Calculations on CaAl2Si2O7(OH)2·H2O (Cmcm) with r²SCAN yield an a of 5.817 angstrom, a unit cell dimension b of 8.822 angstrom and a lattice constant c of 13.129 angstrom. In the lab, it shows a = 5.852, b = 8.797, c = 13.126 Å (296 K, diffraction, on the paper's own axes). Calculations on Al2Mg3O12Si3 garnet with GGA-PBEsol yield a volume of 9 Å^3/atom. Measurements on it find a volume of 9.36 Å³/atom (30 K, diffraction). Calculations on CrB-type YSi (Cmcm) with PBE+D3 yield an a of 4.234 angstrom, a unit cell dimension b of 10.441 angstrom and a lattice constant c of 3.798 angstrom. In the lab, YSi (Cmcm) shows a = 4.25, c = 3.83 Å (on the paper's own axes). Calculations on intermetallic VCo3 (P63/mmc, no. 194) with GGA-PBEsol yield a volume of 10 Å^3/atom. As measured, VCo3 (P6/mmm) has a volume of 11.21 Å³/atom (diffraction). Calculations on α-CV2 with GGA-PBE yield an a of 4.547 angstrom, a unit cell dimension b of 5.730 angstrom and a lattice constant c of 5.029 angstrom. When it is measured, a = 4.567, b = 5.744, c = 5.026 Å (diffraction, on the paper's own axes). With r²SCAN, we obtain for CdI2-type MgI2 (P-3m1) a volume of 36 Å^3/atom. Measurements on it find a volume of 34.18 Å³/atom (150 K, diffraction). Calculations on In4P6S18 (P21/c, no. 14) with rev-vdW-DF2 yield an a of 6.831 angstrom, a unit cell dimension b of 10.577 angstrom, a lattice constant c of 18.302 angstrom and a lattice angle β of 107.45 deg. Calculations on cubic F2Hg with r2SCANh yield a calculated minimum vertical gap between the valence and conduction bands of 2.49 eV.